DFT results

Compound; Space group; Case; Theory; Remark; Volume [Å^3/atom]; experiment
tetragonal Ru3Nb5; P4/mmm, No. 123; -; MACE-MPA-0 (machine-learned potential); -; 16.5; -
orthorhombic Sn2CdCaO6; Imm2, No. 44; -; PBEsol; -; 12.4; -
trigonal GaPSiTe; P3m1, No. 156; -; rev-vdW-DF2; -; 24.9; -
tetragonal Cd2OSe; I-42d, No. 122; -; WC; -; 21.3; -
tetragonal Zn2MgO3; I-4m2, No. 119; +1% biaxial strain in the (001) plane; rigid-ion Morse (force field); -; 11.8; -
H2Pb2SOI2; Cm; -; r²SCAN+rVV10; -; 24.6; -
WPt5; P-62m; +1% uniaxial strain along [1-100]; r²SCAN+SOC; -; 15.3; -
ZnCd3SSe2Te; Cm; +1% uniaxial strain along [010]; PET-OMat-S (machine-learned potential); -; 28.8; -
cubic AuSr2As; Fm-3m, No. 225; -; MACE-MPA-0 (machine-learned potential); -; 28.3; -
CdZn4Se4Te; R3m; at 2 GPa; Stillinger-Weber (force field); -; 24.1; -
orthorhombic FeB; Cmcm, No. 63; -; AM05; -; 7.7; FeB (Pnma): volume = 8.23 Å³/atom (300 K, diffraction)
rhombohedral ScNaSeTe; R3m, No. 160; -; r²SCAN; -; 25.8; -
monoclinic AlSeAt; C2/m, No. 12; -; r²SCAN+D3(BJ); -; 33.8; -
hexagonal VZr3C2N2; P-6m2, No. 187; -; r²SCAN; -; 11.4; -
Ca4AsBiO; I4mm; -; r²SCAN; -; 24.8; -
triclinic LiS; P-1, No. 2; -; PBEsol; -; 17.2; -
trigonal TlCaSbCl6; P312, No. 149; -; PET-OMAD-S (machine-learned potential); -; 31.6; -
Rb4SeTe; R-3m; -; r²SCAN+D3(BJ); -; 46.5; -
hexagonal InRe; P6/mmm, No. 191; -; HSE06; -; 20.3; -
ilmenite-type SnZnO3; -; -; r²SCAN; -; 11.4; -
rhombohedral ordered CuS0.5Te0.5; R3m, No. 160; -; HSE06; doubtful: it relaxed to a cell whose proportions differ from the given one's by over 8%; 20.7; -
monoclinic SnLi2RbCsSe4; P2, No. 3; -; r²SCAN+D3(BJ); -; 30.0; -
Sr2SeH2; I4/mmm; -; PET-OMat-S (machine-learned potential); -; 20.5; -
W3Ru; Pm-3n; -; PBEsol; -; 15.2; -